First-principles data

crystal & symmetry & system & theory & calculated Eg (direct) [eV] & measured \\
\hline
2H-CuInO₂ & P6₃/mmc, #194 & +1.2% shear deformation between [112̄0] and [0001] & vdW-DF-cx & 0.569 & - \\
GeSnO₄ & Cmmm, #65 & - & HSE06 hybrid DFT & 3.147 & - \\
Cd₃SSe₂ & P3m1, #156 & - & DFT (PBEsol) & 0.539 & - \\
NaNbO₂ & P6₃/mmc, #194 & - & optB88-vdW & 1.645 & - \\
orthorhombic FeS₂ & - & uniaxially strained by +0.8% along [001] & GW (G₀W₀@PBE) & 1.078 & - \\
InGa₂Al₃As₆ & Cm, #8 & - & DFT (PBEsol) & 0.872 & - \\
zinc-blende GaN & - & - & PW91 & 1.776 & band gap = 3.3 eV (zincblende, 0 K, direct) \\
wurtzite CuCl & - & - & B3LYP & 2.114 & CuCl (F-43m): band gap = 3.3 eV (approximate) \\
SnSiO4 & Pnc2 & +3.38% shear strain between [001] and [010] & DFT (PBE) & 2.190 & - \\
HfPtS4 & P2/m & -3.6% biaxial strain in the (100) plane & PBE0@PBE & 2.171 & - \\
In₂GeHfO₇ & Cm, #8 & - & PBE0@PBE & 4.732 & - \\
Y₄Ti₃SnO₁₄ & R3̄m, #166 & - & DFT (PBEsol) & 3.028 & - \\
HfO2 & P42/nmc & +1.5% shear strain between [100] and [001] & DFT (PBEsol) & 4.649 & unstrained HfO2 (phase not stated): smallest direct gap = 5.9 eV \\
SrTiO₃ & Imma, #74 & at the lattice parameters of SrSnO₃ & WC & 1.620 & unstrained SrTiO3 (perovskite, Pm-3m): smallest direct gap = 3.75 eV (ellipsometry) \\
Na₂TiMoO₆ & R3, #146 & (0001) biaxial strain, ε = +3% & HSEsol & 3.298 & - \\
AgAuSc2O4 & P-6m2 & on the lattice of AgAuIn2O4 & HSE06 hybrid DFT & 3.184 & - \\